| Compound | Space group | Case | Functional | Remark | Result | expt. |
|---|---|---|---|---|---|---|
| Zr2Ti2O | P4/mmm, #123 | on the lattice of Hf2Zr2O | DFT-r2SCAN | - | mean nearest-neighbour distance 2.433 Å; Ti-site bond distance averaged over the first neighbor shell 3.055 Å | - |
| CuLi8 | I4/mmm, #139 | - | r²SCAN+D3(BJ) | - | mean density of states in a window of roughly ±0.2 eV centred on E_F 0.427 states/eV per atom | - |
| IrBiF6 | R-3, #148 | - | DFT (LDA) | - | hole eff. mass (directional harmonic avg.) 2.585 m₀ | - |
| ordered Mg0.5Zn0.5S0.25Se0.75 | P-421m, #113 | - | DFT-HSE06 | - | computed band gap 3.09 eV | - |
| Ba2SrZr2SnO9 | P-3m1 | - | HSEsol | - | computed band gap 5.43 eV | - |
| Co3V | P63/mmc, #194 | -1% biaxial strain in the (10-10) plane | HISS | - | computed band gap 0.00 eV | - |
| MoNb10 | C2/m, #12 | at 6 GPa | DFT-HSE06 | - | mean density of states in a window of roughly ±0.4 eV centred on E_F 0.992 states/eV per atom | - |
| NiCo4 | Immm, #71 | +1.6% biaxial strain in the (100) plane | DFT-r2SCAN | - | lattice parameter along the a axis 2.442 Å; lattice parameter b 3.566 Å; cell parameter along the c axis 12.58 Å; mass density 8.927 g/cm3; mean nearest-neighbour distance 2.442 Å; shortest center-to-vertex distance in the Co coordination polyhedron 2.442 Å | - |
| Gd2Ni2In | P4/mbm | - | PET-OMat-S (machine-learned potential) | - | incompressibility 77 GPa | - |
| CrAsS4 | C2/m | started as C2 | DFT (LDA) | - | magnetization M 0.50 μB per atom | - |
| MnFeCo20Cu2 | Amm2 | - | SevenNet-0 (machine-learned potential) | - | average volume per atom 10.9 A^3/atom | - |
| ordered Ta0.5Nb0.5Al3 | P4/mmm, #123 | - | vdW-DF3-opt2 | - | mean density of states in a window of roughly ±0.4 eV centred on E_F 0.170 states/eV per atom | - |
| SnTa2ZrSe8 | P2/m, #10 | - | rev-vdW-DF2 | - | average volume per atom 24.4 A^3/atom | - |
| Sc4La2P2S | Cm, #8 | - | MACE-MPA-0 (machine-learned potential) | without LO-TO splitting | highest phonon wavenumber at q = 0 (without LO–TO splitting) 324 cm⁻¹ | - |
| ordered Ba0.5Sr0.5Ca2PAs | I4mm, #107 | on the lattice of BaSrCa4P2Sb2 | DFT-HSE06 | - | computed lowest direct bandgap 2.119 eV | - |
| Cu2ThSb2 | P-3m1, #164 | - | DFT-PBEsol | - | average volume per atom 22.7 A^3/atom | - |
| In4Ga3As4Sb3 | R3m, #160 | +1% biaxial strain in the (0001) plane | DFT-PBEsol | - | average volume per atom 28.8 A^3/atom | - |
| Sc2S2Se | R3m, #160 | - | GW (G₀W₀@r²SCAN) | - | computed lowest direct bandgap 3.212 eV | - |
| IrBa6O | P-31m, #162 | - | DFT-HSE06 | - | average volume per atom 48.5 A^3/atom | - |
| FeGe2 | P4/mmm | spins ferromagnetic | DFT-PBEsol | - | C13 68.67 GPa; C33 338.0 GPa; C44 78.01 GPa; maximum site-projected spin moment 0.177 Bohr magnetons; Hill-averaged Poisson ratio 0.253; aggregate compressional wave velocity V_P 5.650 km/s | FeGe2 (I4/mcm): ordered moment = 1.2 μB (for Fe) |
| In6S2OSe6 | Imm2, #44 | - | DFT-HSE06 | - | mass density 4.752 g/cm3; mean nearest-neighbour distance 2.400 Å; lattice parameter along the a axis 12.09 Å; lattice parameter b 12.35 Å; cell parameter along the c axis 5.817 Å; In-site bond distance averaged over the first neighbor shell 2.505 Å | - |
| Fe2PdMn6 | C2/m | - | TM | not the ground state; doubtful | magnetization M 0.18 μB per atom | - |
| Ni4PdCo3 | Pmm2, #25 | - | EAM (force field) | - | average volume per atom 11.6 A^3/atom | - |
| Pd6SiC2 | P-6 | - | DFT-r2SCAN | - | average volume per atom 12.9 A^3/atom | - |
| Mo4Al2Nb3 | P-3m1, #164 | -4.5% uniaxial strain along [1-100] | DFT-r2SCAN | - | mean transverse strain ε_trans 1.634 % | - |
| LaLi5 | F-43m | - | DFT-PBEsol | - | aggregate compressional wave velocity V_P 3.842 km/s; aggregate shear-wave velocity V_S 2.161 km/s; Θ_D (elastic) 253.5 K | - |
| Sn4Cu3Co | P-3m1, #164 | - | DFT-HSE06 | - | lowest zone-center optical phonon frequency (negative if imaginary) 69.51 cm⁻¹ | - |
| MoWNbS6 | Cm, #8 | on the lattice of NbWMoSe6 | r²SCAN+rVV10 | - | mean nearest-neighbour distance 2.440 Å; average of the 3 shortest interatomic distances from the S site 2.460 Å | - |
| Nb5Ta2 | I4/mmm, #139 | +2% biaxial strain in the (001) plane | DFT-PBEsol | - | average volume per atom 17.8 A^3/atom | - |
| ZnLi2GeO4 | I-42m, #121 | - | DFT-HSE06 | - | mass density 4.168 g/cm3; mean nearest-neighbour distance 1.838 Å; lattice parameter along the a axis 4.417 Å; cell parameter along the c axis 8.816 Å; average of the 4 shortest interatomic distances from the O site 1.915 Å | - |
| MnCr6Al6 | Immm | on the lattice of MnCr6Ga6 | DFT-PBEsol | doubtful | spin polarisation near the Fermi level 8.42 % | - |
| Co2HfSi2 | I4/mmm | +3% uniaxial strain along [110] | DFT-r2SCAN | - | lattice parameter along the a axis 3.748 Å; cell parameter along the c axis 9.458 Å; mass density 8.818 g/cm3; mean nearest-neighbour distance 2.352 Å; shortest center-to-vertex distance in the Co coordination polyhedron 2.227 Å; longest center-to-vertex distance in the Co coordination polyhedron 2.227 Å | - |